Calculated properties

Au<sub>3</sub>BiIn (P2/m) by DFT-PBEsol => a-axis length 6.014 Å, b lattice parameter 4.759 Å, lattice constant c 7.800 Å, calculated density 13.62 g/cm^3, average nearest-neighbor distance 2.785 Å, β (conventional cell) 91.82 °
Co<sub>5</sub>F<sub>5</sub>NaO<sub>3</sub> (Cm), uniaxial strain ε = -1.5% along [010] by DFT-PBE (remark: not the ground state) => a-axis length 10.63 Å, b lattice parameter 5.903 Å, lattice constant c 6.260 Å, calculated density 4.678 g/cm^3, average nearest-neighbor distance 1.976 Å, smallest first-neighbour distance of oxygen 1.842 Å
AlGa<sub>3</sub>O<sub>6</sub> (Cm), [100], [010] shear strain component = +3% by DFT-PBE => calculated E<sub>gap</sub> 2.4 eV [experimental value: Al0.5Ga1.5O3 (alloy, monoclinic beta, C2/m): band gap = 5.15 eV (film, XPS energy loss onset)]
NaHS (P21/m), +5.4% shear strain between [001] and [010] by DFT-PBEsol => lowest ω<sub>opt</sub>(Γ) (< 0 if imaginary) 77.40 cm^-1